When LaCuAuGa2 (I-4m2) is calculated with PBEsol, the theoretical energy gap is 0.00 eV.
We ran HSE06 on CsKH<sub>2</sub>Br<sub>4</sub> (I422) and found that its theoretical energy gap is 5.49 eV.
We ran mBEEF on CrPt3 (I4/mmm) (on the lattice of CrAu3) and found that its net magnetic moment μ is 0.80 Bohr magnetons per atom. Experiment gives unstrained CrPt3 (Cu3Au type, Pm-3m) a saturation moment per atom of 0.545 μB (0 K, ordered state).
When MgNiO<sub>2</sub> (Pmmm) is calculated with rigid-ion Morse (force field), the K<sub>0</sub> is 180 GPa.
When AlB2-type WB<sub>2</sub> (P6/mmm) is calculated with BLYP, the density of states within about 0.2 eV of the Fermi energy is 0.546 states/eV per atom and the avg. Fermi velocity v<sub>F</sub> is 6.273 10⁵ m/s.
We ran PBEsol on Al3GaSe6 (Cm) (+3% biaxial strain in the (001) plane) and found that its mean atomic volume is 28.6 A^3/atom.
We ran r2SCAN on BaSrIrMg (R3m) (-1.2% equibiaxial strain in (0001)) (remark: doubtful) and found that its avg. Fermi velocity v<sub>F</sub> is 3.352 10⁵ m/s.
We ran SOGGA on Ba<sub>2</sub>Ag<sub>2</sub>Zn<sub>4</sub>GaPb (C2) (-1.6% [010] uniaxial strain) and found that its mean atomic volume is 22.7 A^3/atom.
When Ba4Au2AsP (P2/m) is calculated with HSE06, the theoretical energy gap is 0.86 eV.
When Pt<sub>3</sub>Pd<sub>5</sub> (I-4m2) is calculated with EAM (force field), the K<sub>0</sub> is 253 GPa.
We ran PET-OMat-S (machine-learned potential) on TiVN<sub>2</sub> (R-3m) (-0.75% equibiaxial strain in (0001)) and found that its mean atomic volume is 9.1 A^3/atom.
We ran SG4 on Pd<sub>4</sub>Cu<sub>5</sub> (I4/mmm) and found that its formation energy from the elements is -0.07 eV per atom.
When Y<sub>4</sub>Pb<sub>5</sub>Ge (C2/m) is calculated with PET-MAD-S 1.6 (machine-learned potential) (remark: without LO-TO splitting), the highest-frequency Γ mode without LO–TO splitting is 171 1/cm.
When stannite BeCu2SnSe4 (I-42m) (on the lattice of BeCu2GeSe4) is calculated with r2SCAN, the average nearest-neighbor distance is 2.294 angstrom and the mean bond length between the Sn site and its 4 nearest neighbours is 2.551 angstrom.
When Zr<sub>2</sub>TaNbGe<sub>2</sub> (Immm) is calculated with PBEsol, the mean atomic volume is 18.2 A^3/atom.
We ran PET-OMat-S+D3(BJ) (machine-learned potential) on BaVI<sub>4</sub> (P2/m) and found that its shear modulus (VRH average) is 7.86 GPa, its modulus of elasticity (Hill average) is 20.00 GPa and its Poisson's ratio (Voigt–Reuss–Hill average) is 0.273.
We ran r2SCAN on Ti<sub>3</sub>CoPd<sub>2</sub>Ge<sub>3</sub> (Amm2) (+0.5% equibiaxial strain in (001)) and found that its mean atomic volume is 15.0 A^3/atom.
When H<sub>4</sub>MnSb<sub>3</sub>NS<sub>6</sub> (R3) is calculated with PBEsol, the mean atomic volume is 18.1 A^3/atom.
We ran SCAN0 on PdGa<sub>2</sub>F<sub>8</sub> (C2/m) (at a pressure of 1 GPa) and found that its theoretical energy gap is 3.97 eV.
When Mg<sub>3</sub>Ga<sub>3</sub>Si<sub>2</sub>SbO<sub>14</sub> (P321) is calculated with r2SCAN (remark: doubtful), the hole effective mass (harmonic mean over directions) is 3.254 m0.
When Mn2P (P63/mmc) is calculated with optB88-vdW, the mean atomic volume is 11.5 A^3/atom. Experimentally, Mn2P (P-62m) has a volume of 12.26 Å³/atom (diffraction).
We ran r2SCAN on SrCaFePbO6 (F-43m) and found that its ρ<sub>calc</sub> is 6.272 g/cm³, its average nearest-neighbor distance is 2.107 angstrom, its unit cell dimension a is 8.018 angstrom and its mean bond length between the Pb site and its 6 nearest neighbours is 2.111 angstrom.
We ran PBE0 on KAlSeS (P-1) (P-1 order with 71% unlike pairs) (remark: doubtful: it includes the strain energy of another functional's geometry) and found that its energy relative to the C2 ordering is -0.959 meV atom⁻¹.
We ran PET-OMat-S (machine-learned potential) on CdSnN2 (I41/amd) and found that its shear modulus (VRH average) is 62.56 GPa, its modulus of elasticity (Hill average) is 161.9 GPa, its C<sub>11</sub> is 212.2 GPa, its C<sub>12</sub> is 132.4 GPa, its C<sub>13</sub> is 95.59 GPa and its C<sub>33</sub> is 147.6 GPa.
We ran r2SCAN+D3(BJ) on Sb<sub>3</sub>Te<sub>4</sub> (R-3m) (at a pressure of 3 GPa) and found that its volumetric change is -6.447 %.
When SrPtP<sub>6</sub> (C2/m) is calculated with r2SCAN, the hole effective mass (harmonic mean over directions) is 0.387 m0.
When Al2CS (I-42d) is calculated with LDA, the electron band mass is 0.32 m0.
When C12H10Cl2ZnN2O4 (P-1) is calculated with MS1, the theoretical smallest valence-to-conduction band gap at the same k-point is 3.106 eV.
When La<sub>2</sub>SnBr<sub>2</sub> (P-3m1) is calculated with HSE06+D3(BJ), the electron band mass is 0.26 m0.
When SrSnOSe<sub>2</sub> (P2<sub>1</sub>2<sub>1</sub>2<sub>1</sub>) is calculated with PBEsol, the electron band mass is 0.24 m0.
When K<sub>3</sub>NbO<sub>2</sub>SeS (Cm) is calculated with r2SCAN, the mean atomic volume is 28.2 A^3/atom.
When GaCu<sub>2</sub>Ag (P4/mmm) is calculated with PBEsol, the formation energy from the elements is -0.02 eV per atom.